First-principles data

formula; symmetry; system; experiment; theory; remark; result
cadmium zinc bromide (CdZnBr4); -; two-dimensional (2D) nanosheet; -; HSE06; -; EA 3.47 eV
Cu2CoSiS4; I-42m; -; volume = 17.87 Å³/atom (diffraction); PBEsol; -; mean atomic volume 16.8 Å³ per atom
zinc germanium dinitride; No. 14; biaxially strained by +1.5% in the (001) plane, cell otherwise fixed; -; MACE-MPA-0 (machine-learned potential); -; "strain energy per atom 5.662 meV/atom; average in-plane stress (σxx + σyy)/2 (tensile > 0) 4.683 GPa"
CoNiAl2; P4/mmm; +3% shear strain between [100] and [001]; -; PBE; -; "average nearest-neighbor distance 2.460 Å; shortest Al–X distance (X in the first shell) 2.454 Å; longest Al bond length in the first coordination shell 2.897 Å"
Sb2 Si1 Zn1; No. 123; -; -; PBE+SOC; doubtful; electronic DOS in a window of about ±0.2 eV centered on the Fermi energy 0.459 states/eV per atom
cadmium indium tin oxide (CdIn2SnO6); No. 187; using the ZnIn2SnO6 cell parameters; -; PBE; -; "average nearest-neighbor distance 2.063 Å; ⟨d⟩ from the Cd site to its 5 NNs 2.149 Å"
strontium chromium vanadium oxide (Sr2CrVO6); No. 225; -; -; PBE+U; -; net magnetic moment μ 0.00 μB/atom
stannite-type copper manganese tin sulfide; -; (001) plane strained biaxially by -0.75%; -; PBEsol; -; mean atomic volume 19.5 Å³ per atom
intermetallic NiZnSn2; No. 164; -; -; PBEsol; -; "cell parameter a 4.164 Å; unit cell dimension c 4.978 Å; mass per unit volume 8.031 g/cm³; average nearest-neighbor distance 2.554 Å; shortest Zn–X distance (X in the first shell) 2.489 Å; longest Zn bond length in the first coordination shell 2.806 Å"
intermetallic NiCo9Al2; No. 164; pressure: 2.5 GPa; -; PBEsol; -; mean atomic volume 10.7 Å³ per atom
glaserite-type K3NaCr2O8; -; +2% [0001] uniaxial strain; -; r2SCAN; -; electron effective mass 5.27 m₀
MgSn5O6; Cm; at 5 GPa; -; LDA; -; theoretical smallest direct gap 0.768 eV
LaH2F; P6/mmm; -1% uniaxial strain along [11-20]; -; PET-OMAD-S (machine-learned potential); -; mean atomic volume 17.0 Å³ per atom
As1 Ga2 P1; No. 156; +1.6% [0001] uniaxial strain; unstrained As1 Ga2 P1 (alloy, F-43m): band gap = 2.0 eV (300 K); LDA; -; theoretical bandgap 0.76 eV
NbN; I41md; +1% biaxial strain in the (100) plane; -; PET-OMat-S (machine-learned potential); -; "strain energy per atom 4.507 meV/atom; average in-plane stress (σxx + σyy)/2 (tensile > 0) 6.439 GPa"
In2SbBi; R3m; +1.6% biaxial strain in the (0001) plane; -; PBE+D3(BJ); -; "strain energy per atom 4.196 meV/atom; average in-plane stress (σxx + σyy)/2 (tensile > 0) 1.103 GPa"
K2Fe12P7; P-6; -; -; PBE; -; maximum spin magnetic moment on a single atom 1.400 μ_B
S2 Se1 Zn3; No. 21; +1.2% [010] uniaxial strain; -; PET-MAD-S 1.6+D3(BJ) (machine-learned potential); -; mean atomic volume 18.4 Å³ per atom
γ-TiAl; P4/mmm; -; "TiAl (tetragonal P4/mmm): a = 2.831, c = 4.067 Å (phase in multiphase Ta-doped Ti-Al alloy, XRD Rietveld refinement); TiAl (γ, tetragonal, P4/mmm): density = 3.84 g/cm³"; PBEsol; -; "cell parameter a 2.797 Å; unit cell dimension c 4.031 Å; mass per unit volume 3.942 g/cm³; average nearest-neighbor distance 2.797 Å; shortest Ti–X distance (X in the first shell) 2.797 Å; longest Ti bond length in the first coordination shell 2.824 Å"
VSnSe4; P2/m; +1.2% uniaxial strain along [001]; -; PBE+D3(BJ); -; mean atomic volume 22.5 Å³ per atom
S4 Sb1 V1; No. 187; -; -; r2SCAN; -; net magnetic moment μ 0.17 μB/atom
Na3TaO8; I-42m; -; -; r2SCAN; -; formation energy per atom -1.53 eV atom⁻¹
MoTeO6; Pmn21; -0.5% biaxial strain in the (010) plane; -; rev-vdW-DF2; -; "cell parameter a 3.761 Å; unit cell dimension b 13.61 Å; unit cell dimension c 3.789 Å; mass per unit volume 5.472 g/cm³; average nearest-neighbor distance 1.842 Å; shortest O–X distance (X in the first shell) 1.685 Å"
tantalum chromium carbide (TaCrC2); No. 166; -; -; PBE; -; "electronic DOS in a window of about ±0.2 eV centered on the Fermi energy 0.536 states/eV per atom; average Fermi velocity 3.582 10⁵ m/s; spin polarisation in the vicinity of the Fermi level 30.59 %; maximum spin magnetic moment on a single atom 1.695 μ_B"